DFT results

At the revTPSS level, ordered In1.5Ga0.5S3 (R3, #146) shows a me* of 0.08 mₑ.
According to PBE+D3, ordered SnGe0.5Si1.5N4 (Pm, #6) (-3.6% uniaxial strain along [001], other dimensions held) has a calculated Eg of 2.12 eV.
At the GW (G0W0 from PBEsol) level, NbAlO4 (Cmmm, #65) (+1% biaxial strain in the (001) plane) shows a calculated minimum direct band gap of 2.943 eV.
According to DFT (PBEsol), TiZr2C (P63/mmc, #194) (-1.6% biaxial strain in the (0001) plane) has an εzz (z normal to the (0001) plane) of 1.143 %.
According to DFT (PBEsol), MoTaN (P4/nmm, #129) has a formation energy from the elements of -0.91 eV/atom.
According to DFT (PBE), Cu2MgN2 (P-3m1, #164) has an incompressibility of 120 GPa.
According to DFT (PBE), NaOH (Pbcm, #57) (-0.75% biaxial strain in the (010) plane) has a me* of 0.44 mₑ.
According to DFT (r2SCAN), SnSi2 (I-4m2, #119) has a calculated Eg of 0.44 eV.
Experiment gives unstrained MgTe (P63mc) a volume of 32.42 Å³/atom (diffraction). At the PET-MAD-S 1.6 (machine-learned potential) level, wurtzite MgTe (+3% biaxial strain in the (10-10) plane) shows an average volume per atom of 34.9 Å^3/atom.
Measurements on unstrained ZnS (4-layer polytype, P63mc) find a volume of 19.81 Å³/atom (diffraction). At the PET-MAD-S 1.6 (machine-learned potential) level, 4H-ZnS (P63mc) (+1.5% biaxial strain in the (0001) plane) shows an average volume per atom of 20.0 Å^3/atom.
At the DFT (PBEsol) level, Cu3Co3MnNb (P-4m2, #115) (remark: doubtful) shows a density of states N(E) averaged over approximately EF ± 0.2 eV of 0.491 states/eV per atom and a spin polarisation of the electronic states near the Fermi level of -28.26 %.
At the PBE+U level, Zn7FeGe4O16 (P-1, #2) shows a highest spin magnetic moment among all atomic sites of 3.750 μB.